Simulation summary

Experiment gives unstrained Ti6O (P-31m) a volume of 15.43 Å³/atom (diffraction). HISS gives trigonal Ti6O in #162 (uniaxial strain ε = +2% along [11-20]) an atomic volume of 15 A^3/atom.
DFT-HSE06 predicts that HfZr2Rh in P4/mmm has a θD from elastic constants of 267.3 K.
DFT-HSE06 predicts that rhombohedral Sc2PbTiO6 in #146 (+3.6% equibiaxial strain in (0001), other strain components zero) has a calculated minimum direct band gap of 3.953 eV.
r2SCAN+rVV10 gives TiSeTe in C2/m (remark: without LO-TO splitting) a highest Γ-point phonon frequency of 294 1/cm.
rVV10 gives monoclinic TaPtSe3Te in #8 (biaxial ε∥ = -2.4%, (100) plane) (remark: doubtful: the average over energy may be far from the value at the Fermi level itself, and can even change the other way) a DOS within ~0.2 eV of EF of 0.588 states/eV per atom.
DFT (LDA) predicts that cubic HfAuIn in #216 (biaxial ε∥ = -1%, (001) plane) has a calculated minimum direct band gap of 0.686 eV.
PET-OMAD-S (machine-learned potential) gives tetragonal SrHg2Ge2 in #139 (same cell size and shape as SrHg2In2) (remark: without LO-TO splitting) a highest Γ-point phonon frequency of 111 1/cm.
DFT-r2SCAN gives orthorhombic MgCd2Hg2Te5 in #44 (remark: doubtful) a mean phonon thermal conductivity κph at a temperature of 300 K of 1.094 W/(m·K).